Mo2 Nb1 S2 Se4 (#8), 2D sheet, 2-layer slab | rVV10 | work function Φ 5.7 eV
1T-PtS2 (P-3m1), Ca substituting for Pt, 1 in 9 | rev-vdW-DF2 (remark: doubtful) | ΔE_sub -1.0 eV
Ge3 O1 Zr5 (#162), Hf atom occupying a Zr lattice site (8-fold site), 1 out of 30 | HSE06 | DOS near EF (about ±0.4 eV) 0.337 states/eV per atom
Bi2 La3 Te1 (#164) | MS0 | DOS near EF (about ±0.2 eV) 0.392 states/eV per atom
Mg2 S4 Te1 Zn3 (#160) | r²SCAN+rVV10 | directionally averaged hole effective mass (harmonic mean) 0.424 m_e
Au6 Hf1 Mg5 (#2), neutral Hf antisite on the Mg site (site 1 of 3), supercell of 24 atoms | LDA | DOS near EF (about ±0.4 eV) 0.425 states/eV per atom
Ti7Al (Fm-3m), Ga substituting for Al, 1 in 4 | optPBE-vdW | DOS near EF (about ±0.4 eV) 1.523 states/eV per atom
Ca1 Mg1 P1 (#139), (100)-oriented surface, 4.1 Å thin film | PBEsol | conduction band minimum below the vacuum level 2.7 eV
H2 I1 La1 (#166) | SevenNet-0+D3(BJ) (machine-learned potential) | bulk elastic modulus 24 GPa
Ge3 O2 Sc4 Y2 (#139), neutral missing Ge atom (8-fold site), supercell of 33 atoms | r²SCAN | mean outward relaxation of the nearest neighbours around the defect 0.047 Å | greatest distance moved by any host atom 0.057 Å
NaInSi₂O₆ pyroxene | SevenNet-0+D3(BJ) (machine-learned potential) | average volume per atom 12 A^3/atom [experimental value: volume = 11.59 Å³/atom (diffraction)]
Br2 Cl4 K2 W1 (#87), Mo atom occupying a W lattice site, 1 out of 4 | PBEsol (remark: doubtful: the cells may be in different spin or electronic states, so their differences needn't come from the stated change) | DOS near EF (about ±0.4 eV) 0.386 states/eV per atom
Ba1 Ca2 Mg2 Sn2 (#166), (101̄1)-oriented surface, 4.3 Å thin film | HSE06 | work function Φ 3.2 eV
Br3 Cs1 Mn1 (#194), (101̄0)-oriented surface, 13.1 Å thin film | HSE06 (remark: not the ground state) | largest single-site spin moment (m_max) 4.650 μB
Na3Ca2TaO6 (Fddd), (001) surface, 9.8 Å film | PBEsol | surface energy γ 1.0 J m-2
Al4 Ga2 In1 N7 (#160), neutral missing Al atom (site 3 of 4), 42-atom supercell, referenced to the pure elements | PBEsol | formation enthalpy 8.9 eV
Al4 Cu1 Gd1 Ge2 (#12) | HISS | total magnetic moment per atom 0.9 μ_B/atom
Au5 Sn4 (#87), (110)-oriented surface, 14.4 Å thin film | WC (remark: doubtful: it includes the strain energy of another functional's geometry) | surface energy γ 0.6 J m-2
Fe1 La2 Li1 O6 (#148), neutral Fe antisite on the Li site, supercell of 40 atoms | HSE06 (remark: not the ground state) | calculated energy gap between occupied and unoccupied states 1.206 eV | net magnetic moment of the simulation cell (spin only) 17 μB | largest single-site spin moment (m_max) 3.300 μB
Ga2 S1 Te1 (#186), 2D sheet, thickness 1 layer | SCAN+rVV10 (remark: doubtful: it includes the strain energy of another functional's geometry) | formation enthalpy -0.4 eV per atom
Bi4 Ca1 Cs4 Mg2 Sr1 (#121) | MS1 (remark: doubtful: it includes the strain energy of another functional's geometry) | alloy formation enthalpy from the P4̄m2 parent compounds Cs₂SrMgBi₂ and Cs₂CaMgBi₂ 0.751 meV/atom
Bi1 Ti1 (#198) | PBEsol | formation enthalpy -0.2 eV per atom
As2 Ni4 Sc1 (#136), neutral missing As atom, supercell of 28 atoms | PBEsol+DMFT | highest long-lived on-site d-electron moment in the paramagnetic (PM) phase 0.118 μB | max. instantaneous d moment 1.011 μB
LiNbO3-type MgTiO₃ (#161), (112̄0)-oriented surface, 10.1 Å thin film | PBEsol | conduction band minimum below the vacuum level 4.1 eV